Calculated properties

rVV10 gives 2H-WSe2 (P63/mmc) a lowest optical phonon at the zone centre (negative if imaginary) of 20.92 cm⁻¹, a mean lattice thermal conductivity at 300 K of 30.92 W/(m K), a lattice thermal conductivity across the c axis at 300 K of 44.99 W/(m K) and a mean lattice thermal conductivity at 300 K with a single isotope of each element of 33.05 W/(m K). As measured, WSe2 (P63/mmc) has a thermal conductivity of 2 W/(m K) (along c, bulk) and a thermal conductivity of 40 W/(m K) (in the basal plane, 295 K, time-domain thermoreflectance).

r2SCAN predicts that orthorhombic AlZn3 (Imm2, orthorhombic) has a lowest optical phonon at the zone centre (negative if imaginary) of 64.50 cm⁻¹.

r2SCAN gives AgCu2VSe4 (P-42m) a lowest optical phonon at the zone centre (negative if imaginary) of 53.47 cm⁻¹, a mean lattice thermal conductivity at 300 K of 3.558 W/(m K), a lattice thermal conductivity across the c axis at 300 K of 4.021 W/(m K), a lattice thermal conductivity along the c axis at 300 K of 2.630 W/(m K) and a mean lattice thermal conductivity at 300 K with a single isotope of each element of 3.584 W/(m K).

r2SCAN+D3(BJ) gives rhombohedral HfO6Sn2 (R-3, rhombohedral) (at 2 GPa) a lowest optical phonon at the zone centre (negative if imaginary) of 42.47 cm⁻¹.

PET-OMAD-S (machine-learned potential) gives tetragonal GaO2SY (P4mm, tetragonal) a lowest optical phonon at the zone centre (negative if imaginary) of 150.9 cm⁻¹, a mean lattice thermal conductivity at 300 K of 13.70 W/(m K), a lattice thermal conductivity across the c axis at 300 K of 15.92 W/(m K), a lattice thermal conductivity along the c axis at 300 K of 9.267 W/(m K) and a mean lattice thermal conductivity at 300 K with a single isotope of each element of 13.76 W/(m K).

PBEsol gives monoclinic Cd2OS (Cm, monoclinic) a lowest optical phonon at the zone centre (negative if imaginary) of 35.99 cm⁻¹.

PET-OMat-S (machine-learned potential) gives tetragonal Ag4InSn (P4/mmm, tetragonal) a lowest optical phonon at the zone centre (negative if imaginary) of 48.19 cm⁻¹.

r2SCAN predicts that cubic Ag3NbSe4 (P-43m, cubic) has a lowest optical phonon at the zone centre (negative if imaginary) of 38.16 cm⁻¹, a mean lattice thermal conductivity at 300 K of 1.968 W/(m K) and a mean lattice thermal conductivity at 300 K with a single isotope of each element of 1.975 W/(m K).

PBEsol predicts that tetragonal C4Si3Zr (P-4m2, tetragonal) has a lowest optical phonon at the zone centre (negative if imaginary) of 125.2 cm⁻¹.

r2SCAN gives orthorhombic AuSb2 (Pnnm, orthorhombic) a lowest optical phonon at the zone centre (negative if imaginary) of 46.96 cm⁻¹.

PBEsol predicts that orthorhombic AlPt5 (Cmmm, orthorhombic) has a lowest optical phonon at the zone centre (negative if imaginary) of 90.65 cm⁻¹.

HSE12s gives Zr2O (P-3m1) a lowest optical phonon at the zone centre (negative if imaginary) of 126.8 cm⁻¹.

PBEsol gives tetragonal MgS3Zn2 (I-4m2, tetragonal) (at 1 GPa) a lowest optical phonon at the zone centre (negative if imaginary) of 83.64 cm⁻¹, a mean lattice thermal conductivity at 300 K of 15.87 W/(m K), a lattice thermal conductivity across the c axis at 300 K of 17.66 W/(m K) and a mean lattice thermal conductivity at 300 K with a single isotope of each element of 16.50 W/(m K).

PBEsol predicts that monoclinic BrClH2Na4O2 (Pm, monoclinic) has a lowest optical phonon at the zone centre (negative if imaginary) of 63.05 cm⁻¹, a mean electronic relative permittivity of 2.641 and a long-wavelength refractive index (mean over directions) of 1.625.

HISS predicts that IrRh7 (Fm-3m) has a lowest optical phonon at the zone centre (negative if imaginary) of 130.3 cm⁻¹.

PBEsol predicts that gamma-NOTa (-0.8% biaxial strain in the (001) plane) has a lowest optical phonon at the zone centre (negative if imaginary) of 74.59 cm⁻¹, a mean electronic relative permittivity of 7.452 and a long-wavelength refractive index (mean over directions) of 2.730.